Formula; Symmetry; System; Method; Remark; Result; lab value
α-GeSe; Pnma; -1.5% uniaxial strain along [001]; r2SCAN+rVV10; -; electron effective mass m* 0.25 m_0; -
PHF2; P212121; -1.5% biaxial strain in the (001) plane; r2SCAN+D3(BJ); -; theoretical VBM–CBM gap 3.3 eV; -
AlSc₅N₆; C2/m, No. 12; -; PBEsol; doubtful: the gap is so narrow that the bands may be crossed or inverted; theoretical smallest direct gap 0.376 eV; -
CaBe₃O₄; I4̄2m, No. 121; -; PET-OMat-S (machine-learned potential); -; lowest ω_opt(Γ) (< 0 if imaginary) 226.7 1/cm; -
ZrNb2RuSi4; Pm; -; PBE; -; DOS within ~0.2 eV of EF 0.591 states/eV per atom; -
vanadium dioxide; P2₁/c, No. 14; keeping the ZrO₂ lattice; PBE; -; max. atomic spin moment ms 1.034 μ_B; -
rutile manganese(II) fluoride; -; -; PBEsol; without LO-TO splitting; highest Γ-point phonon frequency 456 1/cm; highest zone-centre phonon 480.5 cm⁻¹ (rutile, antiferromagnetic, 5 K, Raman scattering)
FeLiP; P4/nmm, No. 129; -; LDA (VWN); -; DOS within ~0.2 eV of EF 0.508 states/eV per atom; -
La₃GeI₅; P1̄, No. 2; -; PBEsol; -; atomic volume 39 Å³/atom; -
Zn2RuPt; P4/mmm; at 2 GPa; PW91; -; DOS within ~0.2 eV of EF 0.842 states/eV per atom; -
Hf5Nb3C8; P4/mmm; +1.5% biaxial strain in the (100) plane; PBEsol; -; theoretical VBM–CBM gap 0.0 eV; -
BaCdSb2; I4/mmm; -3% biaxial strain in the (001) plane; PBEsol; -; perpendicular strain ε⊥ along the (001) normal 2.944 %; -
SnGeTiSiO₈; I4̄m2, No. 119; pressure: 10 GPa; revTPSS; -; electron effective mass m* 0.46 m_0; -
O3-type sodium chromium disulfide; -; -; MACE-MPA-0 (machine-learned potential); -; formation energy from the elements -0.9 eV/atom; -
BiNbLi₂O₆; R3, No. 146; (0001) biaxial strain, ε = +4.5%; PBE; -; theoretical VBM–CBM gap 1.3 eV; -
AgW₃; P2/m, No. 10; uniaxial strain ε = -2% along [010]; r2SCAN; -; DOS within ~0.2 eV of EF 0.582 states/eV per atom; -
MoWO₆; P4/nmm, No. 129; -; LDA; -; formation energy from the elements -2.4 eV/atom; -
Bi₂Ca; Cmcm, No. 63; -; LAK; doubtful; DOS within ~0.2 eV of EF 0.365 states/eV per atom; -
CsCl-type MgAu; -; uniaxial strain ε = +1.2% along [001]; PBEsol; -; "DOS within ~0.2 eV of EF 0.290 states/eV per atom; mean magnitude of the group velocity on the Fermi surface 13.36 10⁵ m/s"; -
beta-manganese selenide; -; -; r2SCAN; not the ground state; atomic volume 26 Å³/atom; volume 24.64 Å³/atom (diffraction)
dicobalt silicide; Fm3̄m, No. 225; nonmagnetic calculation; PBE; -; atomic volume 12 Å³/atom; Co2Si (Pnma): volume 10.89 Å³/atom (diffraction)
Ag; Im-3m; -; GFN1-xTB (tight binding); -; "C11 98.49 GPa; C12 114.9 GPa; C44 45.54 GPa"; -
Sn₂CaSrO₆; Fm3̄m, No. 225; pressure: 7.5 GPa; revTPSS; -; hole eff. mass (directional harmonic avg.) 0.955 m_0; -
lanthanum hexaboride; Pm3̄m, No. 221; pressure: 2.5 GPa; PBEsol; -; "cell length a 4.112 Å; volumetric mass density 4.865 g/cc; mean NN distance 1.837 Å; minimum first-shell distance around La 3.021 Å; longest center-to-vertex distance in the La coordination polyhedron 3.021 Å; volumetric strain -1.338 %"; "LaB6 (CaB6 type (D21), Pm-3m) at ambient pressure: a = 4.16 Å; LaB6 (cubic, Pm-3m) at ambient pressure: density 4.61 g/cm³"